Calculated properties

compound & space group & system & measured & functional & remark & result \\
\hline
trigonal Fe7Al2 & P-3m1, No. 164 & at 5 gigapascals & - & OFR2 & - & net magnetization 1.62 μB per atom \\
Sr2Y2O5 & P4/mmm & - & - & LDA & - & conduction-band effective mass 0.37 m_0 \\
monoclinic Ba2ZrPbO6 & C2/m, No. 12 & - & - & PBEsol & doubtful & harmonic mean of the directional hole effective masses 2.514 m_0 \\
monoclinic Ti5In2 & C2/m, No. 12 & - & - & TM & - & calculated band gap E_g 0.00 eV \\
C4H11NO2 & P21/c & - & - & rVV10 & - & conduction-band effective mass 1.15 m_0 \\
monoclinic PdSeBr & C2/m, No. 12 & - & - & HSE06 & - & calculated band gap E_g 1.42 eV \\
trigonal GaScN2 & P-3m1, No. 164 & - & - & rev-vdW-DF2 & - & formation energy per atom -1.11 eV per atom \\
rhombohedral NbCo3Si4 & R3, No. 146 & - & - & PET-OMat-S (machine-learned potential) & - & bulk modulus B_0 164 GPa \\
triclinic C10H18Br2N4S2Sn & P-1, No. 2 & uniaxial strain ∥ [010]: +1.2% & - & optB88-vdW & doubtful: the cells may differ in a second way, such as a distortion that only some of them made, so their differences needn't come from the stated change & conduction-band effective mass 3.91 m_0 \\
tetragonal TaAu2Cu & P4/mmm, No. 123 & - & - & RPA@r2SCAN & - & formation energy per atom -0.05 eV per atom \\
Sr4Ga6O12S & I-43m & - & - & DD-r2SCANH & - & absorption edge at α = 10 μm⁻¹ 6.550 eV; reflectance R at λ = 589 nm 5.702 %; refractive index n (λ = 589 nm) 1.627; extinction coefficient κ (λ = 589 nm) 0.000; refractive index n (λ = 193 nm) 1.958; extinction coefficient κ (λ = 193 nm) 0.124 \\
monoclinic Hf2TiSe6 & C2/m, No. 12 & - & - & r2SCAN+D3(BJ) & - & a-axis lattice constant 13.85 Å; lattice constant b 3.685 Å; unit-cell edge length c 8.858 Å; ρ_calc 6.735 g/cm^3; mean nearest-neighbor separation 2.605 Å; lattice angle β of the conventional cell 106.6 deg \\
orthorhombic Ga5P2AsSb2 & Imm2, No. 44 & - & - & PBEsol & - & formation energy per atom -0.21 eV per atom \\
rhombohedral Mg5SSeTe3 & R3m, No. 160 & - & - & HSE06 & - & a-axis lattice constant 4.371 Å; unit-cell edge length c 53.89 Å; ρ_calc 3.438 g/cm^3; mean nearest-neighbor separation 2.622 Å; smallest first-neighbour distance of sulfur 2.441 Å; longest S–X distance (X = first-shell neighbor) 2.599 Å \\
Pt2ZnSi2 & P-3m1 & at 8 GPa & - & PBEsol & - & D(E) averaged from about 0.2 eV below to about 0.2 eV above E_F 0.301 states/eV per atom; elastic constant C11 -14.69 GPa; elastic constant C12 481.2 GPa; elastic constant C13 167.8 GPa; elastic constant C33 191.9 GPa; elastic constant C44 41.63 GPa \\
LiHF2 & R-3m & - & - & LC-ωPBE & - & calculated band gap E_g 16.32 eV \\
monoclinic SrV2MoO8 & C2/m, No. 12 & -2.25% (010) biaxial strain & - & ωB97X & - & largest single-site spin moment (m_max) 1.606 μB \\
monoclinic Pt3AgNi4 & P2/m, No. 10 & - & - & EAM (force field) & - & G_Hill 56.74 GPa; Young's modulus (Voigt–Reuss–Hill average) 155.0 GPa; ν_H 0.366; longitudinal sound speed in the polycrystalline material 4.229 km/s; transverse acoustic velocity v_T in polycrystalline form 1.944 km/s; θ_D from the mean sound velocity 278.6 K \\
rhombohedral MnFe3Pb4 & R3, No. 146 & - & - & r²SCAN & - & D(E) averaged from about 0.2 eV below to about 0.2 eV above E_F 0.649 states/eV per atom; spin polarization around the Fermi energy -38.57 %; largest single-site spin moment (m_max) 3.804 μB \\
hexagonal Ba2Cu2BiAs & P-6m2, No. 187 & P-6m2 configuration, 0% heteroatomic pairs & - & PET-MAD-S 1.6 (machine-learned potential) & - & atomic volume 28.0 Å³/atom \\
trigonal NiPt4Ag3 & P3m1, No. 156 & - & - & PBEsol & doubtful & D(E) averaged from about 0.2 eV below to about 0.2 eV above E_F 1.110 states/eV per atom; largest single-site spin moment (m_max) 0.699 μB \\
trigonal In6P4AsSb & P3m1, No. 156 & at 3 gigapascals & - & r²SCAN & - & relative change in volume ΔV/V_0 -4.391 % \\
triclinic C3S8 & P-1, No. 2 & at 1.5 gigapascals & - & LDA & - & calculated band gap E_g 0.88 eV \\
AlB2-type MgB2 & - & - & volume 9.68 Å³/atom (diffraction) & vdW-DF3-opt2 & - & atomic volume 9.5 Å³/atom \\